First-principles data

[r²SCAN+rVV10] TiOSe (P4/nmm): atomic volume = 15 Å³ per atom
[r²SCAN+U] Ba₄FeTaO₈ (Cmmm): atomic volume = 16 Å³ per atom
[r²SCAN] MgSnF6 (R-3): atomic volume = 13 Å³ per atom
[r²SCAN+D4] H₆Si₂O (P2₁): atomic volume = 12 Å³ per atom; vs experiment: H6Si2O (P212121): volume 13.08 Å³/atom (diffraction)
[r²SCAN] Cu2WO4 (Fmm2): atomic volume = 13 Å³ per atom; vs experiment: Cu2WO4 (P1): volume 12.58 Å³/atom (diffraction)
[r²SCAN+rVV10] ThTiI₆ (R3): atomic volume = 40 Å³ per atom
[r²SCAN+rVV10] Ru2Cl3F5 (C2): atomic volume = 19 Å³ per atom
[r²SCAN] Li₂AgF₄ (I4/mmm): atomic volume = 17 Å³ per atom
[HSE06+D3] emplectite BiCuS₂: atomic volume = 21 Å³ per atom; vs experiment: volume 21.85 Å³/atom (diffraction)
[GGA-PBE] YRh₂Ge₂ (I4/mmm): atomic volume = 18 Å³ per atom; vs experiment: volume 17.18 Å³/atom (diffraction)
[r²SCANh] Li7N2Cl (Cmmm): atomic volume = 13 Å³ per atom
[r²SCAN+rVV10] YAgTe₂ (R3̄m): atomic volume = 29 Å³ per atom
[vdW-DF3-opt2] irarsite (IrAsS) (P2₁3): atomic volume = 16 Å³ per atom
[GGA-PBEsol] W2Mo2N3 (R3m): atomic volume = 11 Å³ per atom
[GGA-PBE] Tl2ThCl6 (P-3m1): atomic volume = 36 Å³ per atom
[r²SCAN] Bi₂Si₂O₇ (P1̄): atomic volume = 15 Å³ per atom